Compound & Space group & System & Method & Remark & Conduction band minimum below the vacuum level [eV] & experimental value \\
\hline
TiSSe & P6$_{3}$mc, hexagonal & isolated sheet, layer count 3 & LDA & doubtful & 6.16 & - \\
In$_{3}$Se$_{2}$S & Cm, monoclinic & isolated sheet, 1 monolayer & HSE06@PBE & - & 4.15 & - \\
(001) ordered Zr$_{0.5}$Ti$_{0.5}$O$_{2}$ surface & P2$_{1}$, monoclinic & 5.1 Å thick & PBEsol & - & 1.82 & - \\
InGaSeTe & R3m, rhombohedral & isolated sheet, 1 monolayer & SCAN & doubtful & 4.63 & - \\
trigonal Te & P3121 & (0001) surface, 11.9 Å film & PBE & - & 5.29 & Te (P3121): electron affinity = 4.6 eV \\
Bi2Sb2Se3Te3 & C2/m & sheet, 2 layers & PBE+D3 & - & 4.69 & - \\
(11$\bar{2}$0) CuPt-ordered GaP$_{0.5}$As$_{0.5}$ surface & - & 9.7 Å thick & PBE & - & 4.30 & - \\
(10$\bar{1}$0) TiSiC$_{2}$ surface & P6$_{3}$mc, hexagonal & 8.4 Å thick & LDA & - & 4.57 & - \\
GeSiO3 & - & sheet & PBEsol & - & 1.58 & - \\
(0001) yttrium oxide surface & R$\bar{3}$c, rhombohedral & 10.0 Å thick & LDA & - & 1.31 & Y2O3 (Ia-3): electron affinity = 1.84 eV \\
PbSe & Cmcm & sheet, 1 layer & optB88-vdW & - & 3.32 & PbSe (Fm-3m): electron affinity = 4.2 eV \\
PtS2 & P-3m1 & sheet, 1 layer & HSE06 & - & 4.31 & - \\
(11$\bar{2}$0) GeSnPCl surface & R3m, rhombohedral & 5.9 Å thick & PBE & - & 4.41 & - \\
BaPSe3 & P21/c & (010) surface, 8.1 Å film & HSE06 & doubtful: the step to a band edge, which was taken from another method's bands, may not hold here & 4.30 & - \\
(11$\bar{2}$0) BaAgAs surface & P6$_{3}$/mmc, hexagonal & 9.0 Å thick & r2SCAN & - & 2.73 & - \\
Sc$_{2}$SeTe$_{2}$ & R3m, rhombohedral & isolated sheet, 1 monolayer & LDA & doubtful & 4.95 & - \\
NaYS2 & R-3m & (11-20) surface, 9.8 Å film & rSCAN & - & 2.75 & - \\
MoSeTe & R3m & sheet, 3 layers & HSE06@PBE & doubtful & 4.71 & - \\
(110) gallium phosphide surface & - & 11.7 Å thick & PBE0@PBE & - & 3.61 & electron affinity = 3.74 eV ((110) face, photoemission ionisation energy less the band gap) \\
(11$\bar{2}$0) B$_{2}$NP surface & R3m, rhombohedral & 8.7 Å thick & LDA & - & 4.89 & - \\
(11$\bar{2}$0) SnGeSeTe surface & R3m, rhombohedral & 8.4 Å thick & HSE06@PBE & - & 3.85 & - \\
(11$\bar{2}$0) CuPt-ordered In$_{0.5}$Ga$_{0.5}$As surface & R3m, rhombohedral & 8.3 Å thick & PBEsol & - & 3.95 & - \\
CdI2-type hafnium disulfide & - & isolated sheet, 1 monolayer & LDA & - & 5.43 & - \\
(11$\bar{2}$0) LiCAF surface & P312, trigonal & 7.5 Å thick & PBE0@PBE & - & 1.49 & - \\